| Formula | Space group | Case | Method | Remark | Electron affinity [eV] | experiment |
|---|---|---|---|---|---|---|
| ordered Mo₀.₂₅W₀.₇₅STe | - | isolated sheet | PBE | doubtful | 4.6 | - |
| β-silicon nitride(0001) surface | - | slab thickness = 5.8 Å | PBEsol | - | 3.9 | Si3N4 (amorphous): electron affinity 2.1 eV |
| wurtzite aluminum phosphide(112̄0) surface | P6₃mc | slab thickness = 17.4 Å | LDA | - | 4.1 | - |
| MoSeTe | P-3m1 | sheet, 3 layers | HSE06@PBE | doubtful | 3.4 | - |
| ordered HfSe₀.₂₅S₀.₇₅Te | - | isolated sheet | rSCAN | - | 4.8 | - |
| bismuth sulfoiodide (BiSI) | Pnma | (010) slab, slab thickness = 6.2 Å | PBEsol | - | 4.3 | BiSI (Pnma): electron affinity 4.3 eV (film, nanostructure, UPS ionisation energy minus optical gap) |
| In₅GaTe₅Se | - | isolated sheet | SCAN | - | 4.2 | - |
| hexagonal diamond tin(101̄0) surface | P6₃/mmc | H-passivated thin film, t = 12.0 Å | PBEsol | - | 4.2 | - |
| PbZnO₂ | P4mm | isolated sheet, number of layers: 3 | rVV10 | doubtful | 4.5 | - |
| CsInI₂(101̄0) surface | P3̄m1 | slab thickness = 9.0 Å | PBEsol | - | 2.7 | - |
| Mg₂ZnCl₆ | - | isolated sheet | PBE+D3(BJ) | - | 3.0 | - |
| hexagonal InGaO₃(101̄0) surface | P6₃/mmc | slab thickness = 8.6 Å | PBE | - | 4.8 | - |
| Sc2O3 | R-3c | (0001) surface, 7.2 Å film | PBEsol | - | 3.5 | - |
| YVO4 | I41/amd | (110) surface, 10.1 Å film | PBEsol | - | 4.8 | - |
| ordered Li₃Sb₀.₅As₀.₅(101̄0) surface | R3̄m | slab thickness = 3.9 Å | PBEsol | - | 2.2 | - |
| YScIn₂N₄(112̄0) surface | R3̄m | slab thickness = 8.3 Å | HSEsol | - | 3.5 | - |
| InN | F-43m | (110) surface, 14.3 Å film | PBE+D3(BJ) | - | 4.8 | InN (P63mc): electron affinity 5.8 eV (approximate value) |
| Li₃AlGa₂S₃Se₃(010) surface | Cm | slab thickness = 16.5 Å | r2SCAN | - | 4.2 | - |
| SnBiSbSe₄ | - | isolated sheet | PBE+D3(BJ) | doubtful | 5.0 | - |
| zinc-blende boron phosphide(110) surface | F4̄3m | slab thickness = 11.2 Å | PBE | - | 5.3 | - |
| In2Al3AsSb4 | R3m | (11-20) surface, 6.7 Å film | PBE | - | 4.6 | - |
| ordered Si₀.₅Ge₀.₅(100) surface | Ama2 | H-passivated thin film, t = 9.8 Å | r2SCAN | - | 3.4 | - |
| ordered Hf₀.₅Zr₀.₅S₂ | P2/m | isolated sheet, number of layers: 2 | PBE+D3(BJ) | - | 5.3 | - |
| corundum-type In2O3 | R-3c | (0001) surface, 9.7 Å film | PBE | - | 5.0 | In2O3 (Ia-3): electron affinity 4.5 eV |
| ordered Sc₂Se₀.₅Te₂.₅ | Cm | isolated sheet, number of layers: 2 | rVV10 | - | 5.0 | - |
| Ge2PBr | - | sheet | LDA | - | 4.7 | - |
| ordered Sn₀.₅Si₀.₅O₂(110) surface | C222₁ | slab thickness = 5.1 Å | HSE06@PBE | - | 5.0 | - |
| Ge | Cmcm | (001) surface, 19.8 Å film, hydrogen-capped | HSE06@PBE | doubtful: the step to a band edge, which was taken from another method's bands, may not hold here | 3.7 | - |
| 2H ε-gallium selenide | - | isolated sheet, number of layers: 3 | PBEsol+D3(BJ) | - | 4.2 | GaSe (phase not stated): electron affinity 3.35 eV |
| scheelite-type lead molybdate(001) surface | - | slab thickness = 12.0 Å | PBEsol | - | 4.5 | - |
| RbTlSnF6 | P3m1 | (11-20) surface, 6.2 Å film | PBE | - | 2.0 | - |
| magnesium oxide (MgO) | Pm3̄n | (001) slab, slab thickness = 9.4 Å | r2SCAN | - | 3.4 | MgO (Fm-3m): electron affinity 1 eV |